Calculated properties

Compound; Space group; Case; Functional; Remark; Result; observed
monoclinic InGa2Te2Se; Cm, monoclinic; (001) biaxial strain, ε = -3%; rVV10; without LO-TO splitting; maximum zone-center phonon frequency (no LO-TO splitting) 264 1/cm; -
monoclinic Cd2MnI5Cl; Cm, monoclinic; -3% strain applied along the [100] axis; PBEsol+SOC; -; magnetization M 0.55 μB/atom; -
rhombohedral silver strontium arsenide (Ag4SrAs2); R-3m, rhombohedral; -; PBEsol+D3(BJ); doubtful: it includes the strain energy of another functional's geometry; heat of formation -0.29 eV per atom; -
HfCuAl5; P4/mmm; -; PBEsol; -; bulk resistivity at room temperature 19.1 μΩ cm; -
Al3InSe4; Pm-3m; +1.6% uniaxial strain along [110], other dimensions held; r²SCAN; -; "D(E) averaged from about 0.2 eV below to about 0.2 eV above E_F 0.470 states/eV per atom; strain energy 1.675 meV/atom; uniaxial stress (+ tensile, − compressive) 1.460 GPa"; -
SrMg2Sn2; I4/mmm; -; optB86b-vdW; -; D(E) averaged from about 0.2 eV below to about 0.2 eV above E_F 0.425 states/eV per atom; -
tetragonal tantalum arsenide (TaAs); I41md, tetragonal; shear strain of +3% between the [001] and [110] directions; MACE-MPA-0 (machine-learned potential); -; "strain energy 6.714 meV/atom; tangential stress 4.088 GPa"; -
WNiCuAl; F-43m; -; EAM (force field); -; "shear modulus (VRH average) 44.52 GPa; polycrystalline Young's modulus (Hill) 120.8 GPa; c11 168.2 GPa; c12 127.0 GPa; c44 74.18 GPa; Hill-averaged Poisson ratio 0.357"; -
orthorhombic titanium tantalum nitride (Ti3TaN2); Imm2, orthorhombic; -; mBEEF; doubtful: it includes the strain energy of another functional's geometry; heat of formation -1.21 eV per atom; -
orthorhombic calcium arsenide (CaAs2); Cmcm, orthorhombic; -; SevenNet-0 (machine-learned potential); doubtful: it relaxed to a cell whose proportions differ from the given one's by over 8%; heat of formation -0.72 eV per atom; -
rhombohedral LaFeO3; R-3c, rhombohedral; -; MACE-MPA-0 (machine-learned potential); -; V/N 12.5 A^3/atom; LaFeO3 (Pnma): volume 12.11 Å³/atom (diffraction)
rhombohedral sodium rhodium fluoride (NaRhF6); R-3, rhombohedral; (0001) biaxial strain, ε = -0.8%; MS0; -; "D(E) averaged from about 0.2 eV below to about 0.2 eV above E_F 0.625 states/eV per atom; spin polarization near E_F -100 %; largest local spin magnetic moment μ_spin 1.198 μ_B"; -
hexagonal ruthenium silicide (Ru2Si); P-62m, hexagonal; constrained to the Co2Si lattice; revTPSS; -; D(E) averaged from about 0.2 eV below to about 0.2 eV above E_F 0.546 states/eV per atom; -
tetragonal Ti-Nb-Cu compound TiNbCu2; P4/mmm, tetragonal; -; PBEsol; -; "D(E) averaged from about 0.2 eV below to about 0.2 eV above E_F 0.888 states/eV per atom; mean carrier speed at the Fermi energy 4.345 10⁵ m/s; shear modulus (VRH average) 54.89 GPa; polycrystalline Young's modulus (Hill) 147.8 GPa; c11 195.2 GPa; c12 142.6 GPa"; -
trigonal BeCd3STe3; P3m1, trigonal; -; PBEsol; -; harmonic mean of the directional hole effective masses 0.200 m0; -
cubic Mo-Pt-Rh compound Mo6PtRh; Pm-3, cubic; -; HSE06; -; D(E) averaged from about 0.2 eV below to about 0.2 eV above E_F 0.866 states/eV per atom; -